Compound, Symmetry, System, measured, Method, Volume [Å3/atom]
CoAuCu2Sn4, P3m1, -3% uniaxial strain along [11-20], -, PET-OMat-S (machine-learned potential), 20
cubic LiRhPtBi, #216, -, -, PET-OMat-S (machine-learned potential), 17
tetragonal IrAl₂, #123, -, -, revPBE, 17
orthorhombic SnHgSeTe, #25, uniaxial strain ε = +1.5% along [010], -, PBE+SOC, 30
trigonal ordered In₀.₅Ga₀.₅Sb, #156, uniaxial strain ε = -1% along [11̄00], -, GGA-PBE, 33
monoclinic TaNbO₅, #6, uniaxial strain ε = +1% along [100], -, GGA-PBEsol, 14
LuAgZnP2, P3m1, +2% uniaxial strain along [0001], -, GGA-PBEsol, 18
trigonal ordered Sn₀.₂₅Si₀.₇₅, #164, -1.5% (101̄0) biaxial strain, -, RPBE, 24
monoclinic InGaAlAs₃, #8, -, -, LDA, 24
orthorhombic MnTiO₄, #65, -, -, CHGNet 0.3.0 (machine-learned potential), 10
monoclinic Ga₅P₂As₂Sb, #8, +2% (001) biaxial strain, -, GFN1-xTB (tight binding), 25
Ca3ZnO4, P-6m2, -, -, MACE-MPA-0 (machine-learned potential), 16
rhombohedral Na₄Tl₂CSe, #166, -, -, GGA-PBE, 26
monoclinic Bi₃SbSeTe₅, #8, -, -, PET-OMat-S (machine-learned potential), 36
hexagonal LuS, #186, -, LuS (Fm-3m): volume = 19.12 Å³/atom (diffraction), GGA-PBEsol, 25
orthorhombic NbW, #35, -, -, GGA-PBEsol, 16